* ScLaO3 (#187): PBEsol cell volume per atom 18 Å³/atom; vs observed: ScLaO3 (Pnma): volume 13.31 Å³/atom (diffraction)